SrSi2 (P6/mmm, hexagonal); DFT (PBEsol); volumetric mass density 3.600 g cm⁻³; average nearest-neighbor distance 2.673 angstrom; unit cell dimension a 4.100 angstrom; unit cell dimension c 4.555 angstrom; average of the 12 shortest interatomic distances from the Sr site 3.285 angstrom [experimental value: SrSi2 (cubic, P4332): density = 3.35 g/cm³]
AlIn (P-6m2); PET-MAD-S 1.6 (machine-learned potential); formation energy per atom 0.22 eV atom⁻¹
L12 PtNi3 (Pm-3m); revPBE; mean atomic volume 12.4 A^3/atom
LiMnCrF6 (P42nm); PBE+U; unit cell dimension a 4.801 angstrom; unit cell dimension c 9.454 angstrom
LuF3 (P-3m1), +3% shear strain between [1-100] and [11-20]; DFT (PBEsol) (remark: without LO-TO splitting); ω_max(Γ) 457 cm⁻¹ [experimental value: unstrained LuF3 (Pnma): highest zone-centre phonon = 528 cm⁻¹ (295 K, polarized Raman)]
ordered SrHf0.5Zr0.5O3 (P4mm, tetragonal); r2SCAN meta-GGA; mean atomic volume 14.1 A^3/atom
C3Si2 (R3m, rhombohedral), -3% biaxial strain in the (11-20) plane, other dimensions held; MEAM (force field); strain-induced change in total energy 19.94 meV per atom; average in-plane normal stress (+ tensile, − compressive) -15.03 GPa
SnPbCs2I6 (P4/mmm, tetragonal); HSE06@PBE; theoretical Eg^dir 1.326 eV [experimental value: SnPbCs2I6 (alloy, Pnma): band gap = 1.35 eV (film, optical absorption onset)]
ordered IrGe0.125Si0.875 (R3, rhombohedral); MACE-MPA-0 (machine-learned potential); lowest ω_opt(Γ) (< 0 if imaginary) 89.50 cm⁻¹
NaLaTi2O6 (I-42m); HSE06 hybrid DFT; theoretical bandgap 3.56 eV
AuIn2Sb3 (P-3m1, trigonal); PET-MAD-S 1.6 (machine-learned potential); compression modulus 47 GPa
Cs2LiSbI6 (Fm-3m), -0.75% biaxial strain in the (001) plane; PBE+D4 (remark: doubtful); orientationally averaged effective hole mass (harmonic average) 0.902 m_e
NiIrRu2 (Pmm2, orthorhombic); WC; density of states N(E) averaged over approximately EF ± 0.2 eV 1.189 states/eV per atom; average Fermi velocity 3.115 10⁵ m/s
TlScS2 (P63/mmc, hexagonal), +5.4% shear strain between [0001] and [1-100]; r2SCAN meta-GGA; average nearest-neighbor distance 2.715 angstrom; d_min(S–first shell) 2.585 angstrom; maximum distance from S to its first-shell neighbors 2.618 angstrom
La2CH2 (I-4m2, tetragonal), at 8 GPa; HSE06 hybrid DFT; theoretical bandgap 0.00 eV
VRbBr3 (P63/mmc, hexagonal), on the lattice of RbVCl3; DFT-LDA; theoretical bandgap 0.00 eV
TlAlPt4P3I3 (P3m1, trigonal), -4.5% uniaxial strain along [0001], other dimensions held; DFT (PBE) (remark: doubtful: it relaxed to a cell whose proportions differ from the given one's by over 8%); strain-induced change in total energy 2.546 meV per atom; tension-positive uniaxial stress -1.064 GPa
hexagonal close-packed Al; PET-MAD-S 1.6 (machine-learned potential); mean atomic volume 16.0 A^3/atom [experimental value: Al (Fm-3m): volume = 16.41 Å³/atom (diffraction)]
Pb3Si5Ge8 (Pmm2), on the lattice of Sn3Si5Ge8; PW91; density of states N(E) averaged over approximately EF ± 0.4 eV 0.125 states/eV per atom
CoIrRu2 (P3m1, trigonal), -1% biaxial strain in the (0001) plane; DFT (PBE); lattice strain Δd/d0 of the (0001) planes 0.604 %
Fe5Ni (P-6m2), on the lattice of Ru5Ni; DFT (PBE); magnetization M 2.38 μ_B/atom
Ta2WC3 (P-3m1); DFT (PBEsol); density of states N(E) averaged over approximately EF ± 0.2 eV 0.369 states/eV per atom
Al2GeSiO7 (Cm); DFT (PBEsol); d_min(Si–first shell) 1.594 angstrom; maximum distance from Si to its first-shell neighbors 1.694 angstrom
La2FeNiGa4 (Amm2), +3.6% biaxial strain in the (001) plane; DFT (PBE); maximum distance from Ga to its first-shell neighbors 2.642 angstrom; lattice strain Δd/d0 of the (001) planes -2.202 %
SnZnN2 (Cm, monoclinic); PET-OMAD-S (machine-learned potential); energy relative to the Pna21 ordering 106.8 meV per atom
Pb4CuSe4S4 (R3m, rhombohedral), +2.4% biaxial strain in the (0001) plane, other dimensions held; DFT (PBE); density of states N(E) averaged over approximately EF ± 0.4 eV 0.596 states/eV per atom; strain-induced change in total energy 6.926 meV per atom; average in-plane normal stress (+ tensile, − compressive) 1.678 GPa
Co5Fe3 (Pmm2, orthorhombic), +1.6% biaxial strain in the (010) plane; DFT-LDA (remark: doubtful); theoretical bandgap 0.00 eV
GaAlAsSb (P3m1); DFT-LDA (remark: doubtful: the gap is so narrow that the bands may be inverted); orientationally averaged effective hole mass (harmonic average) 0.135 m_e
GeC (Cm, monoclinic); DFT (PBE); mean atomic volume 12.3 A^3/atom
ScAlO3 perovskite (Pnma), +1.5% biaxial strain in the (010) plane; DFT (PBEsol); strain-induced change in total energy 5.027 meV per atom; average in-plane normal stress (+ tensile, − compressive) 5.964 GPa
Ag2H6SeSO10 (P1, triclinic); r2SCAN meta-GGA; Debye temperature from elastic constants 212.0 K
ordered Co2Si0.5Ge0.5 (P-6m2, hexagonal); PET-OMat-S (machine-learned potential); formation energy per atom -0.22 eV atom⁻¹